{"compound": "Al2As4BIn", "space_group": "R3m", "method": "GFN1-xTB (tight binding)", "remark": "without LO-TO splitting", "top zone-centre optical mode [cm⁻¹]": 598}
{"compound": "Mo3Ni2Pt2W", "space_group": "Pmm2", "method": "DFT (PBEsol)", "crystallographic density D_x [g cm⁻³]": 14.55, "mean NN distance [Å]": 2.667, "unit cell dimension a [Å]": 4.344, "length of lattice vector b [Å]": 5.356, "c [Å]": 4.804, "average nearest-neighbor distance at the 12-coordinate Ni site [Å]": 2.696}
{"compound": "rhombohedral germanium telluride", "system": "-0.8% biaxial strain in the (0001) plane", "experiment": "unstrained GeTe (Fm-3m): volume = 27.27 Å³/atom (diffraction)", "method": "DFT (PBEsol)", "volume [Å3/atom]": 26.0}
{"compound": "L12 FeNi3", "space_group": "Pm-3m", "experiment": "C11 = 246 GPa (298 K)", "method": "DFT (PBEsol)", "density of electronic states g(E) within roughly 0.2 eV on either side of the Fermi level [states/eV per atom]": 0.748, "average band velocity magnitude at E_F [10⁵ m/s]": 3.184, "DOS spin polarization near E_F [%]": -59.91, "shear modulus (VRH average) [GPa]": 108.1, "E_Hill [GPa]": 279.3, "single-crystal elastic constant C11 [GPa]": 312.6}
{"compound": "double perovskite Ba2MoO6Zn", "system": "at 12 GPa", "method": "DFT (PBEsol)", "volume [Å3/atom]": 12.2}
{"compound": "In2TeSe", "space_group": "R3m", "method": "rVV10", "ΔH_f [eV/atom]": -0.37}
{"compound": "AlGa2P2Sb", "space_group": "Cm", "method": "HSE06@PBE", "computed minimum direct energy gap [eV]": 1.520}
{"compound": "L12 PtAu3", "space_group": "Pm-3m", "system": "+1% uniaxial strain along [111]", "method": "DFT (PBEsol)", "strain energy per atom [meV atom⁻¹]": 0.610, "uniaxial normal stress (compression negative) [GPa]": 1.185}
{"compound": "BiNbO6Pb2", "space_group": "Amm2", "method": "DFT (PBE)", "ΔH_f [eV/atom]": -1.65}
{"compound": "Al3Ge2Ni5", "space_group": "P4/mmm", "method": "DFT (PBEsol)", "density of electronic states g(E) within roughly 0.2 eV on either side of the Fermi level [states/eV per atom]": 0.425}
{"compound": "Ba3HfO9Zr2", "space_group": "P4/mmm", "method": "DFT (r2SCAN)", "electron effective mass [m_e]": 0.53}
{"compound": "Ag2F12HfMo", "space_group": "Cmmm", "system": "-1% uniaxial strain along [010]", "method": "rev-vdW-DF2", "volume [Å3/atom]": 15.5}